DFT results

Task: estimate the LDA result for CoGaSn [F-43m].
Answer: bulk modulus K 133 GPa

Q: What does HSE06 give for NaAgF2 [P21/m] (-1% uniaxial strain along [100])?
A: The computed energy gap is 2.56 eV.

Task: estimate the r2SCAN result for BaHfAs2O8 [C2/m] (remark: doubtful).
Answer: orientationally averaged effective hole mass (harmonic average) 3.460 m0

Q: What does PET-MAD-S 1.6 (machine-learned potential) give for In$_{2}$Ga$_{2}$N$_{3}$Sb [Amm2]?
A: The lowest zone-centre optic mode frequency (negative when imaginary) is 58.24 cm^-1.

Task: estimate the HSE06 result for ordered Mg$_{0.5}$Cd$_{0.5}$S [R3m].
Answer: computed smallest valence-to-conduction band gap at the same k-point 2.967 eV

Task: estimate the MACE-MPA-0 (machine-learned potential) result for TiCuAl$_{4}$ [P4/mmm].
Answer: ΔH$_{f}$ -0.01 eV/atom

Q: What does PBEsol give for LaCuP [P6$_{3}$/mmc]?
A: The ΔH$_{f}$ is -1.05 eV/atom.

Q: What does PET-OMAD-S (machine-learned potential) give for IrRhPt10 [C2/m]?
A: The ΔH$_{f}$ is 0.01 eV/atom.

Task: estimate the SevenNet-0 (machine-learned potential) result for MoIn2SbO8 [Cmmm] (remark: not the ground state).
Answer: V/N 12.7 A^3/atom

Q: What does PBEsol give for YHfZr [P3m1]?
A: The C13 is 37.15 GPa, the C33 is 140.2 GPa, the C44 is 25.86 GPa, the orientationally averaged unscreened plasma frequency is 4.339 eV, the in-plane Drude plasma frequency is 4.346 eV and the Drude ħω_p (c-axis component) is 4.326 eV.

As measured, Cd0.5Zn0.5Te (alloy, F-43m) has a thermal conductivity of 2.473 W/(m K) (295 K, photopyroelectric diffusivity and effusivity).
Q: What does r2SCAN give for ordered Cd$_{0.5}$Zn$_{0.5}$Te [Pmn2$_{1}$]?
A: The lowest zone-centre optic mode frequency (negative when imaginary) is 29.32 cm^-1, the κ$_{l}$,avg (300 K) is 4.769 W m-1 K-1 and the mean κ$_{lat}$ of the monoisotopic crystal at T = 300 K is 4.861 W m-1 K-1.

Q: What does optPBE-vdW give for NbSnS$_{4}$ [P2/m] (remark: doubtful: the cell and its end members may not have kept one structure)?
A: The formation energy referenced to the P-3m1 phases of SnS$_{2}$ and NbS$_{2}$ is 54.01 meV/atom.

Q: What does PBEsol give for Rb$_{2}$LaYO$_{4}$ [P2/m]?
A: The mean electronic dielectric constant ε$_{∞}$ is 3.820 and the directionally averaged long-wavelength refractive index is 1.954.

Task: estimate the PBEsol result for VWGe$_{2}$Si$_{2}$ [C2/m].
Answer: V/N 13.7 A^3/atom

Q: What does CAM-B3LYP give for CsInS$_{2}$ [I4/mcm]?
A: The computed energy gap is 5.90 eV.

Q: What does LDA give for Sc$_{4}$CuPd$_{3}$ [P4/mmm] (remark: doubtful)?
A: The density of states within about 0.2 eV of the Fermi energy is 0.650 states/eV per atom.

Task: estimate the r2SCAN+D3(BJ) result for rutile GeO$_{2}$ [P4$_{2}$/mnm] (+1.5% shear strain between [001] and [110]).
Answer: strain energy E$_{s}$ 1.048 meV/atom and shear stress component 2.423 GPa

Q: What does HSE06 give for Ta$_{2}$V$_{3}$ [Fmmm] (at 8 GPa) (remark: without LO-TO splitting)?
A: The highest-frequency Γ mode without LO–TO splitting is 279 cm^-1.

Q: What does r2SCAN give for Ca2VO4 [I4/mmm] (on the lattice of Sr2VO4)?
A: The density of states within about 0.2 eV of the Fermi energy is 0.274 states/eV per atom, the spin polarization P close to the Fermi level is 99.54 % and the highest spin magnetic moment among all atomic sites is 0.870 μB.

Q: What does r2SCAN give for ZrSnO$_{4}$ [I-4m2] (+1.6% biaxial strain in the (001) plane) (remark: without LO-TO splitting)?
A: The highest-frequency Γ mode without LO–TO splitting is 672 cm^-1.

Q: What does PET-OMat-S+D3(BJ) (machine-learned potential) give for Sc$_{6}$InAlN$_{8}$ [R3m]?
A: The G$_{VRH}$ is 137.2 GPa, the Hill-averaged Young's modulus is 335.2 GPa, the C11 is 398.7 GPa, the C12 is 111.5 GPa, the C13 is 92.54 GPa and the C33 is 414.4 GPa.

Q: What does LDA give for CdPb$_{5}$S$_{2}$Se$_{4}$ [P1] (on the lattice of CdHg5S2Se4)?
A: The computed energy gap is 0.32 eV.

Task: estimate the r2SCAN result for Au$_{3}$Ag$_{4}$ [Immm] (+2.4% uniaxial strain along [010]).
Answer: V/N 17.4 A^3/atom

Q: What does r2SCAN+D3(BJ) give for AsSBr [P63mc] (remark: without LO-TO splitting)?
A: The highest-frequency Γ mode without LO–TO splitting is 333 cm^-1.

Q: What does r2SCAN give for TaAs$_{2}$ [P-1]?
A: The density of states within about 0.4 eV of the Fermi energy is 0.102 states/eV per atom and the maximum zone-centre phonon frequency ω$_{max}$ of the modelled cell is 274.9 cm^-1.

Task: estimate the PET-OMAD-S (machine-learned potential) result for CoGe [Pnma] (-2% biaxial strain in the (010) plane).
Answer: V/N 12.7 A^3/atom

Measurements on unstrained Si3N4 (P63/m) find a highest zone-centre phonon of 1047 cm⁻¹ (Raman).
Task: estimate the r2SCAN+D3(BJ) result for γ-Si$_{3}$N$_{4}$ (+1.8% shear strain between [001] and [110]) (remark: without LO-TO splitting).
Answer: highest-frequency Γ mode without LO–TO splitting 995 cm^-1

Q: What does PBEsol give for Fe2IrAu [C2/m]?
A: The magnetic moment is 1.57 μB/atom.

As measured, KAgSe (P4/nmm) has a volume of 25.84 Å³/atom (diffraction).
Task: estimate the r2SCAN+D3(BJ) result for KAgSe [P4/nmm].
Answer: V/N 25.2 A^3/atom

Q: What does r2SCAN give for NbCoPb [F-43m]?
A: The lowest zone-centre optic mode frequency (negative when imaginary) is 180.1 cm^-1.

Task: estimate the PBEsol result for Be$_{2}$LiGaSe$_{4}$ [I-42m].
Answer: θ$_{D}$ from elastic constants 329.4 K

Q: What does MACE-MPA-0 (machine-learned potential) give for Cd$_{3}$Pt$_{6}$CoNi$_{2}$ [C2/m]?
A: The bulk modulus K is 165 GPa.